B20 nickel monosilicide (001) in P2$_1$3, 6.7-Å-thick slab
functional: PBEsol
surface energy γ: 1.12 J m⁻²

HfSn$_3$Te$_6$S$_2$, 2D form
functional: LDA
DOS within ~0.4 eV of E$_F$: 0.372 states/eV per atom

YSc$_2$N$_3$ in Pmmm
functional: LDA
remark: doubtful: it includes the strain energy of another functional's geometry
formation energy: -2.23 eV/atom

indium gallium aluminum arsenide InGaAl3As5 in R3m, (11-20) facet, film 6.2 angstroms in thickness
functional: PBE
surface energy γ: 0.63 J m⁻²

Si$_2$CGe (100) in Pmn2$_1$, 5.0-Å-thick slab
functional: r2SCAN
remark: doubtful: it includes the strain energy of another functional's geometry
surface energy γ: 1.10 J m⁻²

SnGe3 in R3m, (11-20) surface, 4.2 Å film, hydrogen-capped
functional: LDA
electron affinity (EA): 3.31 eV

ZrTaC2 in P4/mmm, Mo substituting for Ta, under -1.6% of biaxial strain in the (001) plane, 1 in 8
functional: PBE
DOS within ~0.4 eV of E$_F$: 0.262 states/eV per atom

RuCoNi (010) in P2$_1$/m, 5.1-Å-thick slab
functional: vdW-DF
DOS within ~0.2 eV of E$_F$: 1.627 states/eV per atom
DOS spin polarization near E$_F$: -15.91 %
largest single-site spin moment (m$_{max}$): 1.595 Bohr magnetons

FeMoSi2 in P21, (001) surface, 14.0 Å film
functional: r2SCAN
remark: doubtful: it includes the strain energy of another functional's geometry
surface energy γ: 2.26 J m⁻²

LuLa in P-6m2
functional: PET-OMat-S (machine-learned potential)
remark: without LO-TO splitting
top zone-centre optical mode: 74 cm-1

Ga6Te4SeS, sheet
functional: revPBE
remark: doubtful: it includes the strain energy of another functional's geometry
formation energy: -0.45 eV/atom

NiTeSe (11-20) in P3m1, 7.4-Å-thick slab
functional: revPBE
surface energy γ: 0.58 J m⁻²

Sc$_2$InN$_3$ (10-10) in P-3m1, 11.1-Å-thick slab
functional: HSE06+D3(BJ)-ATM
theoretical bandgap energy: 0.81 eV

HfV$_3$ (100) in Cmmm, 9.2-Å-thick slab
functional: PBE
surface energy γ: 1.89 J m⁻²

rock-salt gallium(III) arsenide in Fm-3m
functional: PET-OMAD-S (machine-learned potential)
atomic volume: 18.7 Å^3/atom
measured: GaAs (F-43m): volume = 22.59 Å³/atom (diffraction)

Cd3SSeTe in P3m1, (11-20) slab, film 8.7 angstroms in thickness
functional: HSE06
theoretical bandgap energy: 2.28 eV